| Formula | Space group | System | Functional | Remark | Result | expt. |
|---|---|---|---|---|---|---|
| WCu | P4/mmm | on the lattice of WIr | DFT-r2SCAN | - | density of states within about 0.2 eV of the Fermi energy 0.677 states/eV per atom; average band velocity magnitude at E$_F$ 5.011 10⁵ m/s; direction-averaged Drude plasma frequency 6.260 eV; in-plane Drude plasma frequency 6.872 eV; c-axis Drude plasma frequency 4.809 eV; mean ρ$_0$ × λ over crystal directions 8.389 10⁻¹⁶ Ω m² | - |
| Ti2MoAl5 | I4/mmm | - | SCAN+rVV10 | - | density of states within about 0.2 eV of the Fermi energy 0.572 states/eV per atom | - |
| Sn$_2$Te$_3$ | C2/m, no. 12 | - | rVV10 | - | density of states within about 0.4 eV of the Fermi energy 0.529 states/eV per atom | - |
| BaCu2S2 | I41/amd | - | DFT-r2SCAN | - | average volume per atom 25.0 Å³ per atom | BaCu2S2 (Pnma): volume 19.51 Å³/atom (diffraction) |
| Ca$_4$PtPd | C2/m, no. 12 | - | DFT-PBEsol | - | incompressibility 23 GPa | - |
| Ni3TeO6-type ScSbMn$_2$O$_6$ | - | - | DFT-HSE06 | not the ground state | calculated E$_{gap}$ 3.31 eV | - |
| CaYCuAl | F-43m | on the lattice of CaYCuGa | HSEsol | - | lowest zone-center optical phonon frequency (negative if imaginary) 78.20 cm⁻¹ | - |
| Hf$_4$AlPC$_2$ | P$\bar{6}$m2, no. 187 | - | DFT-r2SCAN | - | average volume per atom 15.9 Å³ per atom | - |
| NaLaHf$_2$O$_6$ | R3, no. 146 | - | HSE12s | - | calculated minimum direct band gap 6.152 eV; modulus of rigidity (Hill average) 79.38 GPa; Young's modulus (Voigt–Reuss–Hill average) 203.5 GPa; C$_{11}$ 302.8 GPa; C$_{12}$ 122.3 GPa; C$_{13}$ 95.04 GPa | - |
| IrAl$_2$ | Immm, no. 71 | on the lattice of NiAl2 | DFT-r2SCAN | - | density of states within about 0.2 eV of the Fermi energy 0.299 states/eV per atom; average band velocity magnitude at E$_F$ 5.792 10⁵ m/s | - |
| CoIrAg | I4mm, no. 107 | - | DFT-PBEsol | - | enthalpy of formation 0.28 eV atom⁻¹ | - |
| CaMgPO$_4$F | C2/c, no. 15 | - | DFT-r2SCAN | - | average volume per atom 11.4 Å³ per atom | - |
| tetragonal YNbO$_4$ | - | - | DFT-PBEsol | without LO-TO splitting | ω$_{max}$(Γ) 786 cm⁻¹ | YNbO4 (M fergusonite (monoclinic), C2/c): highest zone-centre phonon 832 cm⁻¹ (Raman-active modes only, Raman spectroscopy) |
| HfSSe | P3m1 | -4.5% biaxial strain in the (0001) plane, other dimensions held | rev-vdW-DF2 | - | strain energy per atom 51.88 meV/atom; average in-plane stress (tensile positive) -8.184 GPa | - |
| La$_2$NiP$_2$ | I4/mmm, no. 139 | - | HSE12 | - | average volume per atom 24.9 Å³ per atom | - |
| LaTaO$_4$ | P2/c, no. 13 | - | r²SCAN+rVV10 | - | calculated E$_{gap}$ 4.41 eV | - |